Computed values

- K3TmU3O12 [R-3m]: DFT-r2SCAN bulk modulus 132 GPa
- LiHSe [Ama2]: DFT-r2SCAN density-of-states mass of the electrons 0.47 mₑ, electron mass in the lightest direction 0.39 mₑ, electron mass in the heaviest direction 0.72 mₑ, electrons' distance to the next band at their edge 0.35 eV, density-of-states mass of the holes 1.06 mₑ, hole mass in the lightest direction 0.46 mₑ
- Rb2MnF6 [Fm-3m]: DFT-r2SCAN magnetic moment 0.33 μB/atom
- BeYBr [P-3m1]: DFT-r2SCAN logarithmic mean energy of the phonons that couple in r2SCAN 20.2 meV, London penetration depth without defects in r2SCAN 89 nm, coherence length without defects in r2SCAN 106 nm, spread of the superconducting gap over the Fermi surface in r2SCAN 21 %, product of λ and the phonons' mean square energy in r2SCAN 627 meV²
- Sn2InY [P4/mmm]: DFT-r2SCAN magnetic moment 0.00 μB/atom
- Li2PdPt [R3m]: DFT-r2SCAN formation energy -0.52 eV/atom
- BiSn2Ba6 [P-62m]: DFT-r2SCAN largest atomic moment 0.07 μB, magnetisation 0.03 T, size of the spin polarisation at Fermi level 88 %, lead of parallel spins over the best other order 7 meV per magnetic atom
- ordered K0.4Na0.6AuH3 [C2/m]: DFT-r2SCAN density 6.04 g/cm³, energy above competing phases 37 meV/atom, cohesive energy 2.45 eV/atom
- HgIBr [P42mc]: r2SCAN+D4 electron effective mass 0.26 m_e
- γ-MnO2 [C2/m]: DFT-HSE06 largest atomic moment 2.58 μB, magnetisation 0.41 T, lead of parallel spins over the best other order -28 meV per magnetic atom [experimental value: MnO2 (P42/mnm): ordered moment 2.34 μB (for Mn)]
- L12 Ni3Mn [Pm-3m]: r2SCAN, from the Fermi surface mean plasma frequency 5.90 eV
- ordered Sr1.5Ca0.5TlN [Amm2], wavelength: 830, thickness: 10: r2SCAN, for the best-conducting or the mean polarisation energy of the lowest plasmon for the best-conducting or the mean polarisation 10.30 eV
- PtNi2Si [I4/mcm]: DFT-r2SCAN calculated band gap 0.00 eV
- BiTaSe2 [P-6m2], wavelength: 633, thickness: 10: r2SCAN+rVV10, from the optical spectrum plasma energy of the free electrons 5.03 eV
- Pb2KBr5 [I4/mcm]: r2SCAN+rVV10 density 5.75 g/cm³, energy above competing phases -10 meV/atom, cohesive energy 3.12 eV/atom [experimental value: Pb2KBr5 (monoclinic, P21/c): density 5.619 g/cm³]
- ThMn2SiC [Cmcm]: DFT-r2SCAN largest atomic moment 2.69 μB, magnetisation 0.00 T, size of the spin polarisation at Fermi level 0.0 %, lead of parallel spins over the best other order -201 meV per magnetic atom